HfIrSi (Pnma): calculated and measured properties

Band gap. Calculations give 0.00 eV with LDA, 0.00 eV with HISS, 0.00 eV with optB88-vdW, 0.00 eV with vdW-DF3-opt2, 0.00 eV with vdW-DF2, 0.00 eV with HSE06, 0.00 eV with PBE, 0.00 eV with WC, 0.00 eV with r²SCAN, 0.00 eV with PBEsol, 0.00 eV with rSCAN and 0.00 eV with revTPSS. Experiment gives 0 eV (C37 (Co2Si type), a metal, no gap).

Electron-phonon coupling. Calculations give 0.86 with linear response in r2SCAN and 0.7 with linear response in PBEsol. Measurements give 0.5685 (orthorhombic Co2Si-type, ceramic, by McMillan's formula, McMillan relation with measured Tc and Debye temperature).

Debye temperature. Calculations give 393 K with r²SCAN, 345.5 K with PET-OMAD-S (machine-learned potential), 341.7 K with vdW-DF2, 347.8 K with MACE-MPA-0 (machine-learned potential), 394.5 K with HSE06 and 389.3 K with PBEsol. In the lab it is 325 K (polycrystal, calorimetric, T³ term of the normal-state heat capacity below 5 K) and 323 K (orthorhombic Co2Si-type, ceramic, calorimetric, low-temperature heat capacity).